Computed values

At the DFT-PBEsol level, HfMoN2 (Pnnm) (uniaxial strain ∥ [010]: +1%) shows a cell length a of 5.018 Å, a unit cell dimension b of 5.793 Å, a lattice parameter c of 2.958 Å, a mass density of 11.68 g/cc, an avg. NN distance rNN of 2.222 Å and a minimum distance from N to its nearest neighbors of 2.220 Å.
According to DFT (LDA), NaPO3 (R-3c) has a cell length a of 4.790 Å and a lattice parameter c of 11.63 Å.
According to DFT-PBEsol, Ti2HfCN2 (Imm2) has a cell length a of 3.082 Å, a unit cell dimension b of 4.334 Å, a lattice parameter c of 9.240 Å, a mass density of 8.455 g/cc and an avg. NN distance rNN of 2.135 Å.
According to DFT-PBE, Cu8SbAs3 (Amm2) has a cell length a of 3.863 Å, a unit cell dimension b of 7.774 Å, a lattice parameter c of 12.02 Å, a mass density of 7.866 g/cc and an avg. NN distance rNN of 2.514 Å.
At the DFT-PBEsol level, Cu2CdSnTe4 (I-42m) (at 0.5 GPa) shows a cell length a of 6.181 Å, a lattice parameter c of 12.24 Å, a mass density of 6.170 g/cc, an avg. NN distance rNN of 2.610 Å, a minimum distance from Te to its nearest neighbors of 2.546 Å and a longest center-to-vertex distance in the Te coordination polyhedron of 2.805 Å. Measurements on Cu2CdSnTe4 (stannite, I-42m) at ambient pressure find a density of 6.127 g/cm³ (300 K, X-ray). Measurements on Cu2CdSnTe4 (tetragonal, I-42m) at ambient pressure find a = 6.196 Å.
According to DFT-PBEsol, HfCo5NiGe6 (Cmm2) (uniaxial strain ∥ [100]: +0.75%) has a cell length a of 5.041 Å, a unit cell dimension b of 8.591 Å, a lattice parameter c of 7.691 Å, a mass density of 9.648 g/cc, an avg. NN distance rNN of 2.424 Å and a minimum distance from Ge to its nearest neighbors of 2.390 Å.
According to DFT-PBE, FeCo5Pt6 (Cmmm) has a cell length a of 5.399 Å, a unit cell dimension b of 22.41 Å, a lattice parameter c of 2.693 Å, a mass density of 15.50 g/cc, an avg. NN distance rNN of 2.663 Å and a minimum distance from Pt to its nearest neighbors of 2.656 Å.
At the DFT-PBEsol level, Ca3Ag3PAs2 (P-6) (biaxially strained by -2.4% in the (0001) plane) shows a cell length a of 6.868 Å, a lattice parameter c of 4.295 Å, a mass density of 5.912 g/cc, an avg. NN distance rNN of 2.707 Å, a minimum distance from Ca to its nearest neighbors of 2.883 Å and a longest center-to-vertex distance in the Ca coordination polyhedron of 3.594 Å.
At the DFT (r2SCAN) level, alpha-boron shows a cell length a of 4.900 Å, a lattice parameter c of 12.52 Å, a mass density of 2.483 g/cc and an avg. NN distance rNN of 1.720 Å. Experiment gives it a = 4.91, c = 12.57 Å (α-rhombohedral). Experiment gives B (phase not stated) a density of 2.34 g/cm³ (at STP).
At the DFT-PBEsol level, NaMnSb (P4/nmm) (uniaxial strain ∥ [110]: +1%) shows a cell length a of 4.332 Å, a lattice parameter c of 7.385 Å, a mass density of 4.786 g/cc, an avg. NN distance rNN of 2.857 Å, a minimum distance from Sb to its nearest neighbors of 2.689 Å and a longest center-to-vertex distance in the Sb coordination polyhedron of 2.689 Å. Experimentally, unstrained NaMnSb (Cu2Sb type, P4/nmm) has a density of 4.39 g/cm³ (measured density). Experimentally, unstrained NaMnSb (P4/nmm) has a = 4.478, c = 7.555 Å (neutron powder diffraction).
At the PBE+D3(BJ) level, HfNbSn2S8 (Cm) (biaxially strained by -0.5% in the (100) plane) shows a cell length a of 23.66 Å, a unit cell dimension b of 3.554 Å, a lattice parameter c of 6.378 Å, a mass density of 4.912 g/cc, an avg. NN distance rNN of 2.508 Å and a minimum distance from Hf to its nearest neighbors of 2.524 Å.
At the DFT (LDA) level, NbSn2 (Fddd) (uniaxial strain ∥ [010]: +0.5%) shows a cell length a of 5.591 Å, a unit cell dimension b of 9.781 Å, a lattice parameter c of 18.88 Å, a mass density of 8.502 g/cc, an avg. NN distance rNN of 2.854 Å and a minimum distance from Nb to its nearest neighbors of 2.817 Å. When NbSn2 (Fddd) is measured, a = 5.626, b = 9.874, c = 19.116 Å (diffraction, on the paper's own axes). When unstrained NbSn2 (Fddd) is measured, the density is 8.08 g/cm³.